Computed values

DFT-LDA run on PbS2 (P21/c) (remark: without LO-TO splitting) finished: highest phonon wavenumber at q = 0 (without LO–TO splitting) = 486 cm-1
r2SCAN+D3(BJ) run on IrSeBr (Pmmn), on the lattice of IrSBr (remark: doubtful: the gap is so narrow that the bands may be crossed or inverted) finished: calculated minimum direct band gap = 0.101 eV
DFT-LDA run on orthorhombic FePt2Zn (Pmmm, No. 47), up-up-down spin configuration finished: DOS within ~0.4 eV of E_F = 0.870 states/eV per atom, near-E_F spin polarization = -10.88 %, largest atomic spin magnetic moment = 2.943 μB, relative energy ΔE (FM start = 0) = 98.04 meV per Fe atom
PBEsol+DMFT run on tetragonal LaNiNb2O7Cl (P4/mmm, No. 123) finished: calculated energy band gap = 1.5 eV
r2SCAN meta-GGA run on monoclinic ordered Sr0.5Ba0.5O2 (C2/m, No. 12) finished: mean distance between the barium site and the 8 closest atoms = 2.745 Å
r2SCAN meta-GGA run on orthorhombic Li3NbS2Se2 (Cmm2, No. 35), (100) biaxial strain, ε = +0.8% finished: strain-induced change in total energy = 0.191 meV/atom, mean in-plane stress (negative in compression) = 0.187 GPa
DFT (PBEsol) run on tetragonal ZrFeNi6 (P4/mmm, No. 123) finished: average volume per atom = 12 Å^3/atom
HSE06 hybrid DFT run on Pu2O2S (P-3m1) finished: calculated energy band gap = 0.8 eV
HSE06 hybrid DFT run on trigonal Sc6Sn2O (P-3m1, No. 164) (remark: doubtful: the average over energy may be far from the value at the Fermi level itself, and can even change the other way) finished: DOS within ~0.2 eV of E_F = 0.765 states/eV per atom
MACE-MPA-0 (machine-learned potential) run on tetragonal Pd7In (I4/mmm, No. 139) finished: average volume per atom = 16 Å^3/atom
HSE06 hybrid DFT run on Zn3V2O8 (R-3m), +2% biaxial strain in the (0001) plane, other dimensions held finished: calculated energy band gap = 4.5 eV [experiment: unstrained Zn3V2O8 (Cmce): band gap = 2.96 eV (powder, UV-vis absorption edge with integrating sphere)]
PBEsol+DMFT run on MnGa2Se4 (I-4) finished: maximum long-time d-shell magnetic moment in the paramagnetic phase = 4.809 μB, max. instantaneous d moment = 4.830 μB
r2SCAN meta-GGA run on rhombohedral Ti2Al3Pt3 (R-3m, No. 166) finished: ΔE_f = -0.8 eV per atom
rev-vdW-DF2 run on orthorhombic phosphorus trifluoride (Ama2, No. 40), external pressure of 4 GPa (remark: doubtful) finished: electron effective mass = 2.24 m0
HSE06 hybrid DFT run on monoclinic In3Al3As4P2 (Cm, No. 8) finished: calculated energy band gap = 1.7 eV
PET-MAD-S 1.6 (machine-learned potential) run on tetragonal Y2SeO6 (I-42m, No. 121), (110) biaxial strain, ε = -3% finished: average volume per atom = 13 Å^3/atom